First-principles data

Formula; Space group; System; Method; Remark; Result; observed
chlorine (Cl); Cmce; P = 2 GPa; optB86b-vdW; -; volume 22.5 Å³ per atom; Cl (Cmce) at ambient pressure: volume = 28.35 Å³/atom (100 K, diffraction)
CsRbK₂I₄; P2/m; P = 1 GPa; HSE06; -; calculated smallest direct gap 5.006 eV; -
Ru₂NiPtO₈; Immm; using the Ru₂PdPtO₈ cell parameters; PBEsol; without LO-TO splitting; highest zone-center phonon 699 cm⁻¹; -
LiFeBr₄; Cmmm; -; r2SCAN; doubtful: it relaxed to a cell whose proportions differ from the given one's by over 8%; formation energy -1.11 eV per atom; -
indium phosphate (InPO₄); I4₁/amd; -; vdW-DF; -; electron effective mass 0.36 electron masses; -
Cu2GaBSe4; I-4; -; PBEsol; -; "hole mass (harmonic mean over directions) 0.369 m_e; shear modulus (Hill average) 38.93 GPa; Young's modulus (Hill average) 101.1 GPa; elastic constant C11 118.3 GPa; elastic constant C12 65.23 GPa"; -
TiPtSi; P-62m; -; PET-OMat-S (machine-learned potential); -; volume 15.0 Å³ per atom; -
Fr2Na3Br4Cl; C2/m; -; PBEsol; -; "shear modulus (Hill average) 7.63 GPa; Young's modulus (Hill average) 19.87 GPa; highest zone-centre vibration of the computed cell 185.1 cm⁻¹; energy of mixing from Fr2Na3Br5 and Fr2Na3Cl5 in the C2/m structure -1.808 meV/atom; Poisson's ratio (Hill average) 0.303; longitudinal speed of sound in a polycrystal 2.521 km/s"; -
VMoN; P31m; -; PET-OMat-S (machine-learned potential); -; volume 11.4 Å³ per atom; -
MgTiCu₂Ga₂; P-3m1; using the MgScCu₂Ga₂ cell parameters; HSE06; -; density of states within about 0.2 eV of the Fermi level 0.256 states/eV per atom; -
zirconium silicate (ZrSiO₄); I-4m2; -; SevenNet-l3i5 (machine-learned potential); -; volume 11.9 Å³ per atom; ZrSiO4 (I41/amd): volume = 10.97 Å³/atom (diffraction)
Ag₆Ga; C2/m; -; r2SCAN; -; "density 9.953 g/cm³; mean distance to the nearest neighbour 2.823 Å; lattice constant a 9.039 Å; lattice constant b 4.179 Å; lattice constant c 6.394 Å; β of the conventional cell 97.97 °"; -
Ba₃BN₃; P4/mmm; -; PBEsol; doubtful: the cell is unstable against strain in DFT; "elastic constant C11 100.2 GPa; elastic constant C12 37.34 GPa; elastic constant C13 41.15 GPa; elastic constant C33 136.7 GPa; elastic constant C44 -6.98 GPa"; -
Mn₂FeZn; F-43m; -; PET-OMat-S (machine-learned potential); -; "shear modulus (Hill average) 49.81 GPa; Young's modulus (Hill average) 128.9 GPa; elastic constant C11 119.0 GPa; elastic constant C12 97.11 GPa; elastic constant C44 118.7 GPa; Poisson's ratio (Hill average) 0.294"; -
Li₇Zn; Fm-3m; -; PBEsol; -; formation energy -0.02 eV per atom; -
MgBiO3; R-3; -; PBEsol; -; volume 13.5 Å³ per atom; -